| crystal | space group | system | functional | remark | highest Γ-point phonon frequency [cm-1] | experiment |
|---|---|---|---|---|---|---|
| Bi2InGaO6 | P-6m2 | - | PBEsol | without LO-TO splitting | 664 | - |
| HfSn3O8 | C222 | cell parameters taken from HfTi3O8 | PBEsol | without LO-TO splitting | 944 | - |
| ordered Mg0.5Zn0.5O | P4/mmm | (001) biaxial strain, ε = -1.5% | PBEsol | without LO-TO splitting | 478 | - |
| BN (boron nitride) | P-6m2 | +3% strain along the [11-20] axis, no transverse cell relaxation | rev-vdW-DF2 | without LO-TO splitting | 1286 | unstrained BN (hexagonal, AA' stacking, P63/mmc): highest zone-centre phonon 1366 cm⁻¹ (Raman spectroscopy) |
| NaLi5P2 | P3m1 | -2% biaxial strain in the (0001) plane | PBEsol | without LO-TO splitting | 489 | - |
| ordered CdS0.5Se0.5 | P6_3mc | cell parameters taken from Hg2SSe | PBEsol | without LO-TO splitting | 274 | - |
| NaAgSe | P4/nmm | - | MACE-MPA-0 (machine-learned potential) | without LO-TO splitting | 161 | - |
| Li2Ag4O3 | P-3m1 | - | SevenNet-0 (machine-learned potential) | without LO-TO splitting | 463 | - |